Calculated properties

1. Na2Mn5Si4O14 [P1]: r²SCAN max. atomic spin moment ms 4.550 μB
2. WCuAl₁₀ [R3̄]: PET-OMat-S (machine-learned potential) average volume per atom 16 Å³/atom
3. Ba₂SrPb₃O₉ [Cmmm]: MACE-MPA-0 (machine-learned potential) minimum optical phonon frequency ω_min at the Γ point (imaginary modes negative) -127.7 cm^-1
4. SnGeSi₄ [Imm2], -2.25% (001) biaxial strain: PET-OMat-S (machine-learned potential) minimum optical phonon frequency ω_min at the Γ point (imaginary modes negative) 74.46 cm^-1
5. ordered PtGe₀.₅Si₀.₅ [P4/mmm]: MACE-MPA-0 (machine-learned potential) single-crystal elastic constant C11 120.2 GPa, single-crystal elastic constant C12 142.9 GPa, single-crystal elastic constant C13 115.0 GPa, single-crystal elastic constant C33 147.6 GPa, single-crystal elastic constant C44 -23.56 GPa
6. beta-cristobalite silica [Fd3̄m], -1% (111) biaxial strain: PBE+D3(BJ) computed minimum direct energy gap 6.580 eV [experimental value: unstrained SiO2 (P42/mnm): optical gap = 8.75 eV (single crystal, 290 K, optical absorption threshold)]
7. In₃B₅As₈ [Pm]: r²SCAN density of states N(E) averaged over approximately EF ± 0.4 eV 0.230 states/eV per atom
8. manganese silicon nitride [Pna2₁], +1% (010) biaxial strain: LAK max. atomic spin moment ms 4.301 μB
9. TiMo3Al2C2 [P3m1]: MACE-MPA-0 (machine-learned potential) E_f -0.4 eV atom⁻¹
10. Zr₃Nb₂WN₆ [Cmmm]: PET-OMat-S (machine-learned potential) average volume per atom 11 Å³/atom
11. KLi₂CuO₂ [I4mm]: AM05 average volume per atom 13 Å³/atom
12. zinc-blende cadmium sulphide [F4̄3m], at p = 8 GPa: r2SCAN+D3(BJ) computed energy band gap 1.8 eV [experimental value: CdS (sphalerite, F-43m) at ambient pressure: band gap = 2.42 eV (298 K)]
13. bcc niobium: PBE density of states N(E) averaged over approximately EF ± 0.2 eV 1.454 states/eV per atom, average vF 5.812 10⁵ m/s
14. ordered Ga₀.₅Al₀.₅N [P3m1], -2.25% [112̄0] uniaxial strain: PET-MAD-S 1.6 (machine-learned potential) average volume per atom 11 Å³/atom
15. InBP₂ [R3m], +1.2% (0001) biaxial strain: PET-MAD-S 1.6 (machine-learned potential) elastic strain energy 2.295 meV/atom, direction-averaged in-plane stress σip (positive for tension) 1.730 GPa
16. AlFe₃O₆ [R3]: r2SCAN+rVV10 (remark: doubtful: it includes the strain energy of another functional's geometry) E_f -2.1 eV atom⁻¹